Relaxed structures from a DFT study of P on O's site in ZrSiO4 (I41/amd)

They can include metastable forms and reference structures, such as a clean host or a free molecule. Learned potentials proposed many of the starting structures, and made any amorphous part.

A periodic cell (O63PSi16Zr16, charge +6, net moment 1 μB), relaxed in DD-RSH-CAM with forces of up to 0.20 eV/Å left:
96
Lattice="6.6226 -6.6226 5.988 6.6226 6.6226 5.988 -6.6226 -6.6226 5.988" pbc="T T T"
O 1.161 -1.666 2.568
Si 0.124 -1.607 3.763
Zr 3.436 1.426 3.887
O 3.239 -2.904 4.142
O 3.319 -0.538 4.183
O -0.065 -2.839 4.747
O 0.165 -0.426 4.827
Zr -0.052 -4.935 5.268
Si 3.312 -1.75 5.256
O 4.57 -4.794 5.588
O -4.653 -5.001 5.685
O 2.118 -5.048 5.701
O 2.148 1.574 5.741
O 4.559 1.612 5.707
O -2.216 -4.828 5.751
O 2.112 -1.718 6.327
O 4.525 -1.732 6.312
Zr 6.701 4.85 6.548
Si 3.377 -4.85 6.648
Zr 0.044 -1.647 6.718
Zr 6.606 -1.517 6.673
Si -3.472 -4.928 6.783
Si 3.351 1.601 6.794
O 6.334 -6.214 7.098
O 0.012 -3.735 7.125
O -0.045 -6.141 7.184
O 6.677 0.499 7.168
O 6.559 2.905 7.191
O 3.842 -6.232 7.624
O -3.296 -6.118 7.861
O 3.311 -3.832 7.87
O 3.356 0.417 7.866
O 3.334 2.827 7.852
Zr 3.125 -8.456 8.207
Zr -3.324 -8.277 8.22
P 5.316 -6.279 8.182
Si -0.009 -4.915 8.233
Zr 3.307 -1.629 8.223
Si 6.612 1.689 8.273
O -1.202 -1.705 8.607
O 1.222 -1.641 8.611
O 5.431 -1.522 8.569
O -1.238 -8.292 8.686
O 1.15 -8.291 8.673
O 5.396 -7.776 8.702
O 7.897 -1.663 8.654
Si 8.13 -3.369 9.031
O 5.344 -5.273 9.273
O 1.212 -4.988 9.298
O -1.208 -4.872 9.321
O 7.818 1.654 9.349
O 8.02 -4.931 9.432
O 5.407 1.656 9.363
Si 0.021 -1.666 9.667
Si 6.552 -1.527 9.679
Zr 9.915 1.684 9.702
Si -0.048 -8.297 9.776
Zr 3.309 1.648 9.786
Zr 3.2 -4.845 9.85
O 3.232 -7.01 10.036
O 3.295 -9.433 10.115
O 9.552 -2.908 10.097
O 3.358 -2.802 10.139
O 9.99 -0.479 10.113
O 3.34 -0.399 10.173
O 6.858 -3.014 10.277
O 0.066 -2.883 10.749
O -0.009 -0.471 10.749
O -0.05 -7.041 10.793
O 0.008 -9.482 10.881
O 6.565 -0.493 10.869
Zr -0.016 -11.611 11.031
Si 3.29 -8.185 11.158
Zr 0.007 -4.967 11.236
Zr 6.716 -5.029 11.233
Si 9.854 -1.673 11.202
Si 3.348 -1.603 11.226
O 4.532 -4.886 11.604
O 2.102 -4.865 11.666
O 4.531 -8.17 12.225
O 11.094 -1.829 12.241
O 2.115 -8.143 12.271
O 4.546 -1.665 12.307
O 2.119 -1.621 12.274
O 8.668 -1.61 12.325
Si 3.35 -4.86 12.706
Zr 6.562 -1.56 12.833
O 6.653 -3.716 13.022
O 6.615 -6.156 13.105
O 2.864 -10.265 13.838
O 3.336 -6.078 13.772
O 3.307 -3.694 13.799
Zr 3.46 -8.052 14.074
Si 6.632 -4.912 14.133
O 5.423 -4.921 15.214
O 7.827 -4.913 15.236

A periodic cell (O63PSi16Zr16, charge +5), relaxed in DD-RSH-CAM with forces of up to 0.14 eV/Å left:
96
Lattice="6.6226 -6.6226 5.988 6.6226 6.6226 5.988 -6.6226 -6.6226 5.988" pbc="T T T"
O 1.111 -1.642 2.574
Si 0.062 -1.643 3.777
Zr 3.412 1.611 3.76
O 3.239 -2.887 4.13
O 3.26 -0.478 4.149
O -0.069 -2.891 4.747
O 0.132 -0.476 4.867
Zr -0.008 -4.954 5.238
Si 3.269 -1.691 5.217
O 4.607 -4.887 5.622
O -4.566 -5.027 5.686
O -2.116 -4.97 5.655
O 2.14 -5.038 5.699
O 2.12 1.643 5.68
O 4.553 1.601 5.673
O 2.085 -1.719 6.324
O 4.495 -1.699 6.266
Zr 6.567 -1.57 6.617
Zr 6.7 4.796 6.606
Si -3.326 -4.988 6.741
Si 3.394 -4.886 6.666
Si 3.334 1.602 6.738
Zr 0.007 -1.666 6.765
O 0.024 -3.743 7.13
O 6.715 0.447 7.142
O 0.006 -6.149 7.156
O 6.664 -3.712 7.212
O 6.579 2.853 7.185
O 3.773 -6.253 7.683
O -3.266 -6.195 7.815
O -3.374 -3.758 7.803
O 3.294 0.414 7.819
O 3.36 2.81 7.832
O 3.343 -3.832 7.861
P 5.368 -6.358 8.069
Zr 3.157 -8.472 8.248
Zr -3.328 -8.287 8.232
Si 0.03 -4.932 8.223
Zr 3.277 -1.647 8.203
Si 6.638 1.622 8.25
O 5.392 -1.417 8.53
O -1.238 -8.256 8.65
O 1.159 -8.258 8.651
Si 7.261 -3.668 8.681
O 7.783 -2.01 8.682
O -1.179 -1.629 8.657
O 1.216 -1.611 8.657
O 5.333 -7.877 8.766
O 5.365 -5.383 9.247
O 1.251 -5.003 9.283
O -1.158 -4.924 9.314
O 7.951 -4.922 9.324
O 5.431 1.585 9.324
O 7.83 1.612 9.343
Si -0.05 -8.243 9.725
Si 0.026 -1.6 9.737
Si 6.467 -1.598 9.67
Zr 9.945 1.637 9.698
Zr 3.337 1.6 9.75
Zr 3.238 -4.915 9.854
O 3.294 -9.49 10.145
O 3.203 -7.071 10.109
O 6.39 -3.192 10.103
O 3.356 -2.856 10.137
O 9.963 -2.894 10.151
O 3.322 -0.453 10.153
O 9.943 -0.482 10.159
O -0.008 -9.445 10.789
O -0.036 -7.036 10.782
O 0.06 -2.861 10.772
O 6.647 -0.604 10.864
O 0.011 -0.426 10.874
Zr 0.045 -11.492 11.101
Si 3.277 -8.256 11.223
Zr 0.005 -4.974 11.22
Si 3.347 -1.655 11.221
Si 9.955 -1.697 11.241
Zr 6.68 -5.102 11.273
O 4.533 -4.987 11.636
O 2.11 -4.922 11.667
O 2.087 -8.257 12.324
O 4.523 -8.248 12.28
O 2.132 -1.666 12.292
O 4.57 -1.698 12.275
O 8.719 -1.71 12.323
O 11.167 -1.745 12.341
Si 3.336 -4.971 12.739
Zr 6.586 -1.57 12.827
O 6.644 -3.723 13.028
O 6.641 -6.153 13.14
O 3.316 -6.185 13.811
O 3.321 -3.764 13.805
Zr 3.419 -8.279 14.21
Si 6.641 -4.902 14.166
O 5.444 -4.913 15.252
O 7.84 -4.884 15.264

A periodic cell (O63PSi16Zr16, charge +4, net moment 1 μB), relaxed in DD-RSH-CAM with forces of up to 0.13 eV/Å left:
96
Lattice="6.6226 -6.6226 5.988 6.6226 6.6226 5.988 -6.6226 -6.6226 5.988" pbc="T T T"
O 1.147 -1.642 2.62
O -1.259 -1.843 2.719
Si -0.013 -1.729 3.747
Zr 3.407 1.634 3.758
O 3.221 -2.863 4.123
O 3.285 -0.452 4.153
O 0.037 -2.907 4.844
O -0.02 -0.482 4.789
Si 3.268 -1.667 5.216
Zr -0.015 -4.956 5.251
O 4.523 -4.782 5.549
O -4.572 -5.022 5.709
O -2.123 -4.972 5.657
O 2.09 -5.027 5.696
O 2.133 1.618 5.692
O 4.563 1.615 5.688
O 2.076 -1.657 6.321
O 4.492 -1.694 6.27
Si 3.344 -4.816 6.635
Zr 6.576 -1.595 6.622
Si 3.347 1.604 6.75
Zr 6.634 4.776 6.736
Si -3.325 -4.98 6.751
Zr -0.004 -1.688 6.766
O -0.005 -6.158 7.166
O 0.019 -3.749 7.169
O 6.679 -3.682 7.166
O 6.698 0.41 7.169
O 6.631 2.795 7.163
O 3.838 -6.146 7.634
P 5.483 -6.031 7.735
O -3.27 -6.186 7.825
O -3.309 -3.755 7.81
O 3.28 -3.775 7.84
O 3.312 0.419 7.835
O 3.339 2.806 7.838
Zr 3.288 -8.46 8.249
Zr -3.334 -8.279 8.237
Si 0.029 -4.949 8.238
Zr 3.25 -1.622 8.221
Si 6.636 1.596 8.261
O 5.361 -1.475 8.57
O -1.212 -8.263 8.654
O 1.204 -8.237 8.655
Si 7.017 -3.776 8.73
O 7.72 -2.07 8.681
O -1.198 -1.633 8.682
O 1.196 -1.615 8.691
O 5.533 -5.069 8.986
O 1.269 -5.02 9.281
O -1.145 -4.939 9.338
O 7.958 -4.884 9.346
O 5.428 1.591 9.333
O 7.832 1.6 9.338
Si -0.009 -8.244 9.719
Si 6.472 -1.609 9.692
Zr 9.937 1.657 9.666
Zr 3.249 -4.903 9.82
Si 0.001 -1.607 9.782
Zr 3.323 1.618 9.766
O 3.332 -7.066 10.082
O 9.908 -0.467 10.142
O 3.25 -9.499 10.173
O 6.367 -3.171 10.224
O 3.332 -2.862 10.158
O 9.957 -2.884 10.156
O 3.301 -0.452 10.173
O 0.01 -9.452 10.78
O -0.016 -7.04 10.786
O 0.035 -2.868 10.814
O 6.646 -0.59 10.869
O -0.02 -0.425 10.912
Zr 0.019 -11.504 11.124
Si 3.298 -8.25 11.219
Zr 0.013 -4.974 11.232
Si 3.32 -1.656 11.248
Si 9.932 -1.676 11.23
Zr 6.717 -5.133 11.302
O 2.137 -4.952 11.639
O 4.555 -4.996 11.588
O 4.528 -8.275 12.291
O 2.102 -8.219 12.316
O 2.112 -1.668 12.325
O 4.559 -1.689 12.287
O 8.723 -1.691 12.326
O 11.149 -1.715 12.317
Si 3.364 -4.981 12.711
Zr 6.611 -1.587 12.845
O 6.657 -6.172 13.144
O 6.658 -3.747 13.052
O 3.343 -6.187 13.788
O 3.341 -3.774 13.781
Zr 3.392 -8.297 14.214
Si 6.651 -4.925 14.184
O 5.442 -4.935 15.25
O 7.841 -4.921 15.285

A periodic cell (O63PSi16Zr16, charge +3), relaxed in DD-RSH-CAM with forces of up to 0.17 eV/Å left:
96
Lattice="6.6226 -6.6226 5.988 6.6226 6.6226 5.988 -6.6226 -6.6226 5.988" pbc="T T T"
O 1.149 -1.586 2.575
Zr 3.314 1.652 3.726
Si 0.094 -1.552 3.777
O 3.294 -2.881 4.159
O 3.3 -0.463 4.158
O -0.038 -2.813 4.744
O 0.071 -0.368 4.842
Zr -0.004 -4.951 5.242
Si 3.318 -1.674 5.235
O 4.638 -4.903 5.619
O 4.534 1.626 5.644
O -4.543 -5.026 5.664
O -2.113 -4.959 5.65
O 2.179 -5.036 5.695
O 2.121 1.658 5.665
O 2.113 -1.689 6.311
O 4.53 -1.707 6.314
Zr 6.736 4.703 6.511
Si -3.321 -4.972 6.734
Si 3.431 -4.893 6.667
Zr -0.002 -1.63 6.725
Si 3.331 1.605 6.722
Zr 6.638 -1.665 6.751
O 0.01 -6.154 7.129
O 6.626 -3.881 7.122
O 0.024 -3.743 7.126
O 6.624 0.394 7.167
O 6.597 2.792 7.152
O 3.938 -6.263 7.619
P 5.539 -6.604 7.652
O -3.332 -6.176 7.817
O -3.321 -3.761 7.8
O 3.343 0.41 7.803
O 3.32 2.805 7.829
O 3.327 -3.852 7.86
Zr 3.164 -8.457 8.232
Zr -3.294 -8.271 8.249
Si 0.019 -4.951 8.211
Zr 3.322 -1.661 8.21
Si 6.628 1.593 8.248
Si 6.497 -4.747 8.451
O -1.223 -8.266 8.646
O 1.184 -8.26 8.639
O 7.837 -1.667 8.643
O -1.2 -1.644 8.614
O 1.228 -1.625 8.609
O 5.385 -7.851 8.726
O 5.433 -1.709 8.658
O -1.189 -4.973 9.292
O 1.246 -5.028 9.273
O 7.827 1.647 9.333
O 5.416 1.651 9.311
O 7.793 -4.927 9.351
O 5.35 -4.594 9.554
Si -0.029 -8.267 9.716
Si 0.018 -1.637 9.665
Si 6.643 -1.628 9.735
Zr 3.351 1.611 9.739
Zr 9.931 1.629 9.717
Zr 3.27 -4.877 9.905
O 3.32 -9.473 10.125
O 3.254 -7.045 10.089
O 9.917 -2.887 10.132
O 3.348 -0.437 10.132
O 3.261 -2.833 10.164
O 10.005 -0.47 10.192
O 0.053 -2.916 10.685
O 0.023 -9.482 10.777
O -0.015 -7.086 10.808
O 0.028 -0.467 10.793
O 6.616 -0.401 10.788
O 6.701 -2.79 10.863
Zr 0.061 -11.514 11.061
Si 3.302 -8.238 11.2
Zr -0.033 -5.055 11.187
Si 9.958 -1.706 11.234
Si 3.346 -1.622 11.219
Zr 6.641 -4.89 11.319
O 4.481 -4.979 11.735
O 2.067 -4.943 11.688
O 2.096 -8.278 12.281
O 4.517 -8.23 12.267
O 11.149 -1.886 12.327
O 2.132 -1.637 12.281
O 4.533 -1.646 12.302
O 8.754 -1.62 12.336
Zr 6.605 -1.605 12.694
Si 3.269 -4.97 12.786
O 6.638 -6.153 13.143
O 6.645 -3.721 13.15
O 3.261 -6.179 13.849
O 3.263 -3.75 13.833
Zr 3.316 -8.296 14.214
Si 6.637 -4.945 14.195
O 5.432 -4.947 15.262
O 7.856 -4.937 15.263

A periodic cell (O63PSi16Zr16, charge +2, net moment 1 μB), relaxed in DD-RSH-CAM:
96
Lattice="6.6226 -6.6226 5.988 6.6226 6.6226 5.988 -6.6226 -6.6226 5.988" pbc="T T T"
O 1.159 -1.632 2.61
O -1.273 -1.73 2.719
Si -0.004 -1.648 3.739
Zr 3.313 1.661 3.73
O 3.271 -2.856 4.149
O 3.311 -0.444 4.162
O 0.029 -2.854 4.82
O -0.021 -0.413 4.782
Si 3.312 -1.657 5.235
Zr -0.01 -4.955 5.266
O 4.575 -4.767 5.561
O -4.57 -5.027 5.685
O -2.131 -4.959 5.66
O 2.151 -5.039 5.71
O 2.118 1.637 5.66
O 4.531 1.633 5.651
O 2.114 -1.663 6.319
O 4.525 -1.695 6.312
Zr 6.684 4.7 6.625
Si -3.338 -4.967 6.741
Si 3.413 -4.859 6.659
Zr 0 -1.654 6.715
Zr 6.641 -1.639 6.733
Si 3.325 1.601 6.724
O -0.003 -6.163 7.147
O 6.682 -3.719 7.147
O 0.02 -3.756 7.154
O 6.612 0.396 7.176
O 6.613 2.761 7.154
P 5.65 -6.365 7.401
O 4.011 -6.213 7.563
O -3.337 -6.165 7.828
O -3.329 -3.752 7.801
O 3.34 0.409 7.809
O 3.306 2.796 7.826
O 3.306 -3.832 7.865
Zr 3.283 -8.454 8.226
Si 0.02 -4.964 8.229
Zr 3.317 -1.653 8.226
Zr -3.314 -8.264 8.253
Si 6.618 1.584 8.265
Si 6.52 -4.657 8.423
O -1.21 -8.275 8.643
O 1.216 -8.254 8.633
O -1.198 -1.664 8.631
O 1.226 -1.649 8.625
O 5.423 -1.689 8.677
O 7.843 -1.631 8.658
O -1.188 -4.969 9.308
O 1.255 -5.035 9.28
O 7.797 -4.896 9.343
O 5.406 1.642 9.325
O 7.823 1.635 9.339
O 5.359 -4.584 9.527
Si 0.002 -8.266 9.701
Si 0.019 -1.655 9.696
Si 6.643 -1.623 9.745
Zr 3.332 1.622 9.747
Zr 9.922 1.653 9.709
Zr 3.289 -4.88 9.895
O 3.314 -7.047 10.074
O 9.901 -2.875 10.126
O 3.326 -0.437 10.149
O 3.264 -9.495 10.153
O 3.259 -2.837 10.182
O 10.007 -0.447 10.186
O 0.055 -2.921 10.732
O 0.037 -9.478 10.765
O -0.007 -7.076 10.794
O 0.028 -0.467 10.794
O 6.617 -0.407 10.808
O 6.707 -2.799 10.861
Zr 0.031 -11.52 11.072
Si 3.308 -8.241 11.193
Zr -0.026 -5.037 11.2
Si 9.954 -1.688 11.221
Si 3.324 -1.622 11.241
Zr 6.638 -4.929 11.291
O 2.082 -4.96 11.682
O 4.492 -4.974 11.725
O 4.517 -8.253 12.271
O 2.104 -8.231 12.279
O 11.164 -1.869 12.279
O 2.111 -1.638 12.306
O 4.525 -1.644 12.312
O 8.774 -1.604 12.338
Zr 6.625 -1.624 12.71
Si 3.28 -4.969 12.779
O 6.641 -6.174 13.125
O 6.651 -3.748 13.138
O 3.278 -6.175 13.842
O 3.267 -3.751 13.829
Zr 3.318 -8.285 14.212
Si 6.639 -4.969 14.188
O 5.429 -4.963 15.25
O 7.848 -4.967 15.266

A periodic cell (O63PSi16Zr16, charge +1), relaxed in DD-RSH-CAM with forces of up to 0.23 eV/Å left:
96
Lattice="6.6226 -6.6226 5.988 6.6226 6.6226 5.988 -6.6226 -6.6226 5.988" pbc="T T T"
O 1.162 -1.608 2.605
O -1.267 -1.846 2.722
Si -0.022 -1.659 3.719
Zr 3.298 1.65 3.741
O 3.3 -0.475 4.14
O 3.358 -2.907 4.157
O 0.076 -2.857 4.817
O -0.046 -0.425 4.776
Si 3.323 -1.682 5.225
Zr 0.009 -4.943 5.261
O -4.469 -4.976 5.63
O 2.321 -4.977 5.608
O 4.51 1.641 5.633
O -2.062 -4.961 5.672
O 2.096 1.634 5.67
O 4.84 -5.301 6.146
O 2.117 -1.662 6.296
O 4.532 -1.673 6.304
Zr 6.648 4.742 6.616
Si -3.281 -4.97 6.733
Zr 0.012 -1.652 6.703
Zr 6.635 -1.592 6.729
Si 3.312 1.63 6.726
Si 3.329 -5.031 6.843
O 0.051 -6.155 7.144
P 5.949 -6.159 7.128
O 0.044 -3.763 7.135
O 6.61 2.782 7.132
O 6.717 -3.561 7.215
O 6.605 0.428 7.162
O -3.33 -6.177 7.805
O -3.317 -3.768 7.806
O 3.341 -3.776 7.827
O 3.348 0.425 7.801
O 3.309 2.829 7.812
O 3.227 -6.21 7.914
Zr -3.318 -8.265 8.215
Zr 3.318 -8.334 8.25
Si 0.01 -4.957 8.227
Zr 3.325 -1.659 8.226
Si 6.605 1.615 8.24
Si 6.56 -4.604 8.407
O -1.217 -8.256 8.633
O 1.203 -8.292 8.639
O -1.202 -1.687 8.613
O 1.222 -1.672 8.599
O 5.422 -1.626 8.688
O 7.856 -1.576 8.685
O -1.22 -4.978 9.276
O 1.198 -4.957 9.318
O 7.824 1.65 9.302
O 5.42 1.655 9.323
O 7.813 -4.877 9.361
O 5.385 -4.586 9.508
Zr 9.878 1.63 9.618
Si -0.008 -8.265 9.701
Si 0.015 -1.671 9.671
Zr 3.356 1.639 9.704
Zr 3.286 -4.959 9.797
Si 6.644 -1.596 9.751
O 9.908 -2.87 10.123
O 3.318 -0.437 10.143
O 3.258 -9.516 10.161
O 3.336 -7.082 10.171
O 3.268 -2.855 10.151
O 9.998 -0.44 10.154
O 0.01 -2.915 10.729
O 0.034 -0.473 10.734
O -0.005 -9.463 10.782
O -0.001 -7.057 10.776
O 6.634 -0.382 10.818
O 6.688 -2.787 10.855
Zr 0.167 -11.517 11.1
Si 3.314 -8.296 11.228
Zr -0.025 -5.01 11.183
Si 9.934 -1.672 11.212
Si 3.317 -1.646 11.216
Zr 6.606 -4.929 11.281
O 2.069 -4.981 11.644
O 4.489 -4.987 11.687
O 2.109 -8.264 12.307
O 4.527 -8.324 12.294
O 11.141 -1.775 12.273
O 2.106 -1.664 12.288
O 4.52 -1.645 12.296
O 8.738 -1.632 12.301
Si 3.27 -4.979 12.718
Zr 6.641 -1.631 12.715
O 6.584 -6.181 13.143
O 6.59 -3.756 13.15
O 3.277 -6.18 13.798
O 3.255 -3.767 13.788
Zr 3.317 -8.305 14.212
Si 6.593 -4.974 14.209
O 7.851 -4.983 15.231
O 5.405 -4.949 15.326

A periodic cell (O63PSi16Zr16, net moment 1 μB), relaxed in DD-RSH-CAM with forces of up to 0.27 eV/Å left:
96
Lattice="6.6226 -6.6226 5.988 6.6226 6.6226 5.988 -6.6226 -6.6226 5.988" pbc="T T T"
O -1.217 -1.796 2.665
O 1.249 -1.822 2.692
Si 0.009 -1.683 3.711
Zr 3.32 1.668 3.759
O 3.305 -0.443 4.146
O 3.356 -2.868 4.163
O 0.009 -0.43 4.746
O -0.005 -2.861 4.836
Si 3.323 -1.65 5.227
Zr 0.01 -4.955 5.268
O -4.508 -4.908 5.61
O 4.543 -4.938 5.627
O -2.1 -4.977 5.676
O 2.127 -4.971 5.672
O 2.129 1.634 5.696
O 4.544 1.639 5.658
O 2.11 -1.656 6.292
O 4.528 -1.627 6.307
Zr 6.609 4.643 6.621
Si -3.332 -4.956 6.726
Si 3.355 -4.961 6.729
Zr 0.005 -1.669 6.695
Zr 6.626 -1.617 6.716
Si 3.342 1.64 6.749
O 6.634 2.719 7.147
P 6.733 -6.253 7.192
O 0.01 -6.174 7.155
O 0.009 -3.767 7.154
O 6.604 -3.557 7.246
O 6.633 0.385 7.177
O -3.4 -6.167 7.804
O 3.4 -6.169 7.809
O -3.321 -3.754 7.806
O 3.341 -3.756 7.806
O 3.348 0.437 7.825
O 3.347 2.852 7.817
Zr -3.332 -8.296 8.227
Zr 3.338 -8.288 8.228
Si 0.007 -4.971 8.227
Zr 3.318 -1.656 8.226
Si 6.634 1.563 8.269
Si 6.633 -4.604 8.441
O -1.208 -8.274 8.63
O 1.22 -8.276 8.633
O -1.207 -1.699 8.595
O 1.215 -1.698 8.6
O 5.405 -1.603 8.694
O 7.845 -1.617 8.693
O -1.211 -4.994 9.288
O 1.222 -4.99 9.291
O 5.425 1.625 9.327
O 7.84 1.626 9.33
O 5.402 -4.716 9.457
O 7.857 -4.669 9.474
Si 0.005 -8.274 9.692
Zr 3.316 -4.956 9.745
Si 0.002 -1.692 9.664
Zr 3.329 1.653 9.732
Zr 9.938 1.652 9.734
Si 6.625 -1.605 9.752
O 3.3 -9.484 10.142
O 3.327 -7.065 10.135
O 3.299 -2.865 10.141
O 9.965 -2.865 10.145
O 3.281 -0.446 10.159
O 9.965 -0.446 10.153
O -0.003 -2.954 10.71
O -0.004 -0.497 10.711
O 0.005 -9.462 10.779
O 0.005 -7.062 10.763
O 6.632 -0.402 10.827
O 6.613 -2.792 10.859
Zr 0.009 -11.537 11.072
Si 3.313 -8.273 11.214
Zr 0.009 -5.048 11.182
Si 3.302 -1.663 11.221
Si 9.945 -1.66 11.218
Zr 6.63 -4.936 11.288
O 2.094 -4.983 11.646
O 4.509 -4.984 11.682
O 2.105 -8.261 12.292
O 4.522 -8.273 12.281
O 2.088 -1.742 12.282
O 11.158 -1.721 12.284
O 4.503 -1.638 12.303
O 8.745 -1.643 12.3
Si 3.295 -4.983 12.736
Zr 6.624 -1.633 12.717
O 6.63 -6.194 13.116
O 6.629 -3.762 13.131
O 3.285 -6.189 13.808
O 3.296 -3.774 13.808
Zr 3.315 -8.28 14.213
Si 6.629 -4.986 14.18
O 5.41 -4.981 15.233
O 7.847 -4.977 15.236

A periodic cell (O63PSi16Zr16, charge -1), relaxed in DD-RSH-CAM with forces of up to 0.11 eV/Å left:
96
Lattice="6.6226 -6.6226 5.988 6.6226 6.6226 5.988 -6.6226 -6.6226 5.988" pbc="T T T"
O 1.264 -1.881 2.733
O -1.218 -1.784 2.667
Si 0.009 -1.687 3.714
Zr 3.306 1.666 3.748
O 3.283 -0.44 4.143
O 3.364 -2.866 4.167
O 0.013 -0.433 4.75
O -0.026 -2.86 4.849
Si 3.316 -1.648 5.223
Zr 0.012 -4.954 5.259
O 4.516 -4.936 5.612
O -4.437 -4.831 5.555
O -2.068 -4.973 5.678
O 2.113 -4.97 5.676
O 2.122 1.631 5.7
O 4.534 1.637 5.654
O 2.105 -1.66 6.29
O 4.518 -1.612 6.304
Zr 6.577 4.728 6.621
Si -3.315 -4.957 6.718
Si 3.348 -4.964 6.727
Zr 0 -1.662 6.692
Zr 6.62 -1.63 6.722
Si 3.337 1.639 6.747
O 6.626 2.747 7.137
P 6.968 -6.269 7.212
O 0.013 -6.175 7.162
O 0.011 -3.762 7.159
O 6.556 -3.569 7.243
O 6.635 0.398 7.176
O -3.294 -6.169 7.8
O 3.367 -6.171 7.808
O -3.328 -3.757 7.806
O 3.34 -3.754 7.798
O 3.342 0.434 7.822
O 3.335 2.852 7.813
Zr -3.347 -8.301 8.215
Zr 3.339 -8.283 8.225
Si 0.006 -4.968 8.231
Zr 3.32 -1.656 8.227
Si 6.636 1.592 8.257
Si 6.634 -4.682 8.402
O -1.21 -8.281 8.638
O 1.216 -8.277 8.643
O -1.216 -1.696 8.589
O 1.213 -1.694 8.6
O 5.398 -1.593 8.693
O 7.837 -1.629 8.692
O -1.207 -4.982 9.297
O 1.221 -4.984 9.295
O 5.427 1.636 9.319
O 7.843 1.638 9.322
O 5.402 -4.752 9.444
O 7.838 -4.631 9.497
Si 0.001 -8.282 9.704
Zr 3.325 -4.957 9.737
Si -0.006 -1.694 9.659
Zr 3.33 1.665 9.732
Zr 9.945 1.658 9.735
Si 6.616 -1.609 9.751
O 3.319 -9.464 10.122
O 3.323 -7.056 10.141
O 3.32 -2.868 10.122
O 9.956 -2.866 10.141
O 9.945 -0.451 10.15
O 3.275 -0.452 10.168
O -0.014 -2.944 10.703
O -0.023 -0.501 10.707
O 0.002 -9.462 10.796
O 0.001 -7.058 10.766
O 6.634 -0.399 10.818
O 6.589 -2.784 10.869
Zr 0.014 -11.574 11.15
Si 3.311 -8.27 11.21
Zr 0.006 -5.018 11.197
Si 3.311 -1.681 11.219
Si 9.917 -1.664 11.215
Zr 6.627 -4.924 11.272
O 2.098 -4.978 11.644
O 4.509 -4.983 11.68
O 2.103 -8.267 12.287
O 4.515 -8.271 12.281
O 2.119 -1.826 12.282
O 11.118 -1.726 12.285
O 4.518 -1.64 12.296
O 8.717 -1.647 12.295
Si 3.297 -4.983 12.735
Zr 6.613 -1.635 12.726
O 6.629 -6.191 13.12
O 6.628 -3.767 13.143
O 3.28 -6.197 13.798
O 3.321 -3.786 13.816
Zr 3.301 -8.281 14.211
Si 6.626 -4.99 14.2
O 5.399 -5 15.24
O 7.845 -4.986 15.25

A periodic cell (O63PSi16Zr16, atomic moments summing to 0.5 μB), relaxed in r2SCAN with forces of up to 0.18 eV/Å left:
96
Lattice="6.6226 -6.6226 5.988 6.6226 6.6226 5.988 -6.6226 -6.6226 5.988" pbc="T T T"
O -1.265 -1.888 2.708
O 1.22 -1.777 2.653
Si -0.012 -1.678 3.708
Zr 3.31 1.664 3.752
O 3.309 -2.871 4.152
O 3.299 -0.432 4.153
O -0.026 -0.405 4.729
O 0.03 -2.863 4.835
Si 3.309 -1.653 5.226
Zr -0.016 -4.95 5.262
O 4.506 -4.874 5.614
O -4.565 -4.975 5.651
O -2.12 -4.964 5.675
O 2.079 -4.988 5.683
O 2.097 1.632 5.689
O 4.536 1.647 5.66
O 4.529 -1.654 6.298
O 2.09 -1.641 6.292
Zr 6.656 4.661 6.633
Si -3.354 -4.966 6.733
Si 3.32 -4.954 6.727
Zr -0.002 -1.661 6.7
Zr 6.622 -1.622 6.707
Si 3.321 1.639 6.743
O 6.616 2.729 7.149
O -0.019 -6.18 7.155
O -0.008 -3.746 7.165
O 6.692 -3.592 7.189
O 6.605 0.38 7.178
P 6.332 -6.283 7.259
O -3.384 -6.183 7.812
O 3.416 -6.182 7.796
O -3.339 -3.743 7.799
O 3.298 -3.745 7.807
O 3.34 0.421 7.81
O 3.301 2.856 7.815
Zr -3.327 -8.285 8.226
Zr 3.328 -8.305 8.225
Si -0.005 -4.967 8.228
Zr 3.312 -1.658 8.226
Si 6.608 1.566 8.272
Si 6.607 -4.623 8.411
O -1.229 -8.276 8.638
O 1.223 -8.263 8.635
O -1.224 -1.683 8.617
O 1.221 -1.678 8.606
O 5.397 -1.653 8.685
O 7.854 -1.61 8.686
O -1.228 -4.988 9.292
O 1.226 -5.006 9.282
O 5.388 1.635 9.326
O 7.831 1.629 9.323
O 7.856 -4.744 9.417
O 5.378 -4.603 9.457
Si -0.002 -8.28 9.693
Zr 3.307 -4.955 9.744
Si 0.004 -1.677 9.676
Si 6.628 -1.617 9.745
Zr 3.298 1.653 9.733
Zr 9.917 1.657 9.728
O 3.342 -7.058 10.13
O 9.94 -2.873 10.142
O 3.245 -9.509 10.164
O 3.262 -2.873 10.154
O 3.299 -0.434 10.152
O 9.979 -0.428 10.169
O 0.019 -2.955 10.704
O 0.013 -0.476 10.737
O 0.002 -9.477 10.774
O -0.008 -7.057 10.763
O 6.607 -0.397 10.81
O 6.665 -2.808 10.858
Zr -0.015 -11.552 11.123
Si 3.305 -8.272 11.213
Zr -0.008 -5.034 11.194
Si 3.313 -1.654 11.217
Si 9.948 -1.662 11.221
Zr 6.617 -4.932 11.274
O 2.073 -4.989 11.645
O 4.512 -4.993 11.684
O 4.528 -8.284 12.277
O 2.089 -8.232 12.288
O 11.171 -1.763 12.28
O 2.091 -1.685 12.284
O 4.526 -1.65 12.293
O 8.735 -1.625 12.301
Si 3.284 -4.982 12.733
Zr 6.629 -1.635 12.715
O 6.612 -6.199 13.12
O 6.62 -3.748 13.147
O 3.28 -6.194 13.808
O 3.279 -3.755 13.793
Zr 3.306 -8.279 14.215
Si 6.616 -4.986 14.194
O 5.385 -4.98 15.246
O 7.847 -4.995 15.243
